First-principles data

r²SCAN predicts that Co4Mg3Ge4 [Immm] has a maximum atomic magnetic moment μ_max of 1.38 Bohr magnetons and a magnitude of the spin polarization at the Fermi level of 0.0 %.
diffusion Monte Carlo on cohesion (with LDA's fixed nodes, against r2SCAN+rVV10) gives ammonium bromide phase IV a change in cohesive energy on going from DFT to diffusion QMC of 0.02 eV/atom.
r2SCAN+rVV10 predicts that PbCa2O3 [P2_1/m] has a magnetization M of 0.00 μB per atom.
PBE predicts that VLi6Cl8 [Fm-3m] has an atomic volume of 18.4 Å^3/atom. As measured, it has a volume of 18.18 Å³/atom (diffraction).
r²SCAN gives Fe2Ca3Si3O12 [Ia-3d] an E_f of -2.89 eV/atom. Measurements on it find a formation enthalpy of -5770 kJ/mol (andradite, 298 K, optimized from reaction equilibria, phase equilibria).
r²SCAN predicts that Sc4NiAlSi4 [Amm2] (no spin) has a computed band gap of 0.00 eV.
PBE gives VUB4 [Cmmm] a density of 9.25 g/cm3, a formation energy ΔEcp relative to the most competing phases of 13 meV/atom, a cohesive energy of 6.76 eV/atom and a density of states at the Fermi energy of 0.88 per eV per atom.
r2SCAN+U predicts that CoCl3O6 [P2_1/m] has an E_f of -0.26 eV/atom.
r2SCAN+D4 predicts that cadmium(II) fluoride (CdF2) [I4_1/amd] has an atomic volume of 17.2 Å^3/atom. In experiments on CdF2 (Fm-3m), the volume is 13.03 Å³/atom (diffraction).
r2SCAN+U gives Cs3CrF5 [P4/mmm] (remark: the magnetic order is undecided) a maximum atomic magnetic moment μ_max of 3.15 Bohr magnetons, a magnetisation μ0M of 0.24 T and a lowest energy among non-FM spin configurations, referenced to FM of 0.0 meV per magnetic atom.
r2SCAN+D4 predicts that dichlorine trioxide (Cl2O3) [P2_12_12_1] has a computed band gap of 1.86 eV.
r²SCAN gives Mo2CH [R-3m] a shear modulus G of 168 GPa and an E-modulus of 426 GPa.